According to rev-vdW-DF2, rhombohedral Sb4 Se3 (R-3m) (-2% uniaxial strain along [1-100]) (remark: without LO-TO splitting) has a highest optical phonon frequency at Γ of 189 cm-1.
At the r2SCAN+D3(BJ) level, orthorhombic Mo1 S2 Se6 Ti2 W1 (Pmm2) (+1% biaxial strain in the (010) plane) shows an average DOS within approximately ±0.4 eV of the Fermi level of 0.491 states/eV per atom, a strain energy per atom of 2.546 meV/atom and an average in-plane stress (tensile positive) of 1.920 GPa.
At the r2SCAN-L level, tetragonal As2 La1 Ni2 (I4/mmm) (-0.75% biaxial strain in the (001) plane) shows an average DOS within approximately ±0.2 eV of the Fermi level of 0.569 states/eV per atom.
At the r2SCAN+D3(BJ) level, tetragonal Ac1 Ag1 O1 Se1 (P4/nmm) (+0.5% biaxial strain in the (110) plane) shows a static k value of 19.
According to rSCAN, tetragonal Cd1 I4 Li2 (P-42m) (remark: doubtful: it includes the strain energy of another functional's geometry) has a formation energy of -1.2 eV per atom.
According to HSE, roquesite (copper indium sulfide) (+1% biaxial strain in the (001) plane) has a calculated bandgap energy of 1.2 eV. Measurements on unstrained CuInS2 (I-42d) find a band gap of 1.5 eV (optical absorption and thermoreflectance).
At the SevenNet-0 (machine-learned potential) level, TiPtNi2 (Cmcm) shows a Hill shear modulus of 55.54 GPa, a Young's modulus E in the Hill approximation of 152.6 GPa, an isotropic Poisson ratio (VRH) of 0.374, a v_L (polycrystal) of 4.880 km s⁻¹, an isotropic aggregate V_S of 2.191 km s⁻¹ and a Debye temperature derived from elastic moduli of 313.5 K.
According to r²SCAN, hexagonal Cd2 Ti1 (P6/mmm) has a total magnetic moment per atom of 0.5 μB/atom.
At the GGA-PBEsol level, orthorhombic Cd1 Mg2 Se3 (Cmc21) shows a frequency of the highest optical mode at Γ in the computed cell of 282.6 cm-1 and an enthalpy of mixing ΔH_mix from the P63mc end members CdSe and MgSe of 2.126 meV/atom.
At the HSE level, rhombohedral Ge1 Pb4 S4 Se1 (R3m) (on the lattice of Pb4SnS4Se) shows a calculated bandgap energy of 1.0 eV.
At the HSEsol level, monoclinic As2 La6 S1 Se3 (C2) shows a calculated bandgap energy of 0.0 eV.
At the GGA-PBEsol level, LiCdInSe3 (Cm) (+1.2% biaxial strain in the (001) plane) shows a strain energy per atom of 1.199 meV/atom and an average in-plane stress (tensile positive) of 0.600 GPa.
According to HSE03, trigonal In3 Pd2 (P-3m1) has an average volume per atom of 20 Å³/atom.
At the SCAN+rVV10 level, tetragonal Ag1 Y4 Zn1 (P4/mmm) shows an average DOS within approximately ±0.2 eV of the Fermi level of 1.295 states/eV per atom.
At the LDA level, monoclinic In2 Sb1 Te6 Y1 (Pm) shows an average volume per atom of 31 Å³/atom.
According to GGA-PBEsol, tetragonal Nb1 Sc2 Zn1 (P4/mmm) has a C13 of 79.48 GPa, a C33 of 128.8 GPa, a C44 of 64.53 GPa, an isotropic Poisson ratio (VRH) of 0.295, a v_L (polycrystal) of 5.250 km s⁻¹ and an isotropic aggregate V_S of 2.831 km s⁻¹.